crystal	space group	system	theory	result	lab value
LiBaP	P63/mmc, no. 194	-	r2SCAN+rVV10	formation energy from the elements -1.12 eV/atom	-
YCuTi2S6	R-3, no. 148	-	r2SCAN+rVV10	formation energy from the elements -1.50 eV/atom	-
Ti2CO2	P-3m1	-	r2SCAN+rVV10	formation energy from the elements -2.29 eV/atom	-
Heusler Pd2TiAl	-	-	r²SCAN	formation energy from the elements -0.77 eV/atom	-
BaAg2P4	I4/mmm, no. 139	-	r²SCAN	formation energy from the elements -0.35 eV/atom	-
Li3NbO4	P3121	-	r²SCAN	volumetric mass density 4.00 g cm⁻³; energy above the lowest-energy combination of other phases 19 meV per atom; E_coh 5.42 eV/atom	-
sodium calcium orthosilicate	P21/m, no. 11	-	r²SCAN	volumetric mass density 2.98 g cm⁻³; E_coh 5.26 eV/atom	Na2CaSiO4 (isometric, P213): density 2.79 g/cm³
NaVF3	R-3, no. 148	-	r2SCAN+U	V/N 12.9 Å³ per atom	-
Rb2NiVCl6	Fm-3m, no. 225	-	GGA-PBE	V/N 24.4 Å³ per atom	-
CoF3	C2/c	bands: r2scan	constrained RPA (on r2SCAN's bands without spin)	cRPA Hubbard U for the frontier d bands 5.7 eV; intra-atomic exchange parameter J_cRPA for the frontier d states 0.52 eV; U/W for the frontier d manifold in the constrained random-phase approximation 1.30	-
Mn2O3	C2/c	-	r2SCAN+rVV10	largest atom-resolved magnetic moment 3.27 μ_B; magnetization 0.46 T; energetic preference for ferromagnetism over the lowest-lying alternative ordering -51 meV per magnetic atom	Mn2O3 (Pbca): ordered moment 3.5 μB (for Mn, 2 K, neutron powder diffraction)
SmAu2Ge2	P4/nmm, no. 129	-	r²SCAN	formation energy from the elements -0.55 eV/atom	-
rock-salt AgCl	Fm-3m	-	GGA-PBE	formation energy from the elements -0.45 eV/atom	formation enthalpy -127 kJ/mol (298 K)
Ca5Sn	I4/mcm, no. 140	-	GGA-PBE	calculated band gap 0.00 eV	-
NiFe2S6	Pnnm, no. 58	-	r2SCAN+rVV10	magnetic moment 0.00 μB per atom	-
Ti2WN3	P-62m, no. 189	-	r²SCAN	calculated band gap 0.00 eV	-
GdCu2	Imma	-	r2SCAN+rVV10	shear modulus 22 GPa; Young's modulus 61 GPa	-
Cs2As4O7	C2	metal: Li	r²SCAN	lower limit of the electrochemical stability window vs. Li 2.75 V; Q_red (first step, Li uptake) 30 mAh/g	-
Be2Ti2N3	R-3m, no. 166	-	r²SCAN	formation energy from the elements -1.45 eV/atom	-
Gd3CrS6	C2/m, no. 12	-	GGA-PBE	V/N 21.5 Å³ per atom	-
Li3YSb2	P-3m1, no. 164	-	GGA-PBE	formation energy from the elements -0.84 eV/atom	-
Ag3Ta4O12	Im-3, no. 204	-	r²SCAN	formation energy from the elements -2.32 eV/atom	-
Rb2Se2	P-62m, no. 189	-	r2SCAN+rVV10	magnetic moment 0.00 μB per atom	-
RuP3	Im-3, no. 204	-	GGA-PBE	V/N 16.4 Å³ per atom	-